Simulation summary

When NpF3 (P63/mmc) is calculated with r²SCAN, the magnetic moment is 1.00 μB per atom.

We ran r²SCAN+rVV10 on orthorhombic CrMn₄S₅ (No. 20) and found that its volume is 20.7 Å³ per atom.

When rhombohedral MoNaO₂ (No. 166) is calculated with r²SCAN+U, by a search for non-collinear orders, the net moment with spins free to turn is 0.00 μB per formula unit.

When rhombohedral B₇F₃O₉ (No. 146) is calculated with GGA-PBE, the formation energy is -2.46 eV per atom.

When Rb2PtI2Cl4 (I4/mmm) is calculated with r²SCAN+rVV10, the formation energy is -1.32 eV per atom.

We ran r²SCAN+rVV10 on trigonal Au₃CsO₂ (No. 164) and found that its formation energy is -0.42 eV per atom.

When rhombohedral Br₆KV₂ (No. 146) is calculated with r²SCAN+U, the largest atomic moment is 2.57 μB, the magnetisation is 0.22 T and the lead of parallel spins over the best other order is 3.3 meV per magnetic atom.

When monoclinic BiLaS₃ (No. 11) is calculated with a learned potential, which relaxed it where DFT didn't, the volume, as a learned potential alone relaxes it is 25.66 Å³ per atom, the formation energy, as a learned potential alone relaxes it is -1.370 eV per atom and the energy above rivals, as a learned potential alone relaxes it is 47 meV per atom.

When orthorhombic CuLiSi (No. 71) is calculated with r²SCAN, the magnetic moment is 0.00 μB per atom.

When cubic Ba₂Cl₆Mg (No. 225) is calculated with r²SCAN+rVV10, the volume is 24.9 Å³ per atom.

When hexagonal Al₂Th (No. 191) is calculated with r²SCAN, the formation energy is -0.50 eV per atom. As measured, it has a formation enthalpy of -140 kJ/mol (298 K, direct synthesis calorimetry).

We ran r²SCAN on NaScPb (F-43m) and found that its magnetic moment is 0.00 μB per atom.

When hexagonal Ir₂K₃O₉Y (No. 194) is calculated with HSE, the computed least direct gap is 2.03 eV and the density is 5.55 g/cm³.

When monoclinic MgNiO₂ (No. 12) is calculated with r²SCAN, the formation energy is -2.08 eV per atom.

When orthorhombic B₄CO₄ (No. 36) is calculated with r²SCAN, the density is 3.08 g/cm³, the energy above competing phases is 88 meV/atom and the cohesive energy is 6.68 eV/atom.

When tetragonal As₂IrLaNi (No. 129) is calculated with r²SCAN, the formation energy is -0.91 eV per atom.

We ran r²SCAN on orthorhombic LaNaP₂Rb₂ (No. 72) and found that its formation energy is -0.82 eV per atom.

We ran r²SCAN+rVV10 on Ag3Bi2O6Cl (P-31m) and found that its volume is 16.4 Å³ per atom.

When hexagonal GeNi₃Pt₃Si₂ (No. 189) (ISPIN = 1) is calculated with r²SCAN, the formation energy is -0.51 eV per atom.

We ran GGA-PBE on Re3S2Cl5 (R3) (no spin) and found that its formation energy is -0.67 eV per atom.

We ran HSE on cubic O₃SrTa and found that its formation energy is -2.90 eV per atom.

We ran r²SCAN on tetragonal Ga₃LaNi (No. 107) and found that its density is 7.21 g/cm³, its energy above competing phases is -6 meV/atom, its cohesive energy is 4.09 eV/atom and its states at Fermi level is 0.46 per eV per atom.

When tetragonal GeO₄V (No. 109) is calculated with r²SCAN+U, the formation energy is -2.20 eV per atom.

We ran GGA-PBE on tetragonal BaLa₂O₅Pt (No. 127) and found that its volume is 16.0 Å³ per atom. When it is measured, the volume is 15.73 Å³/atom (diffraction).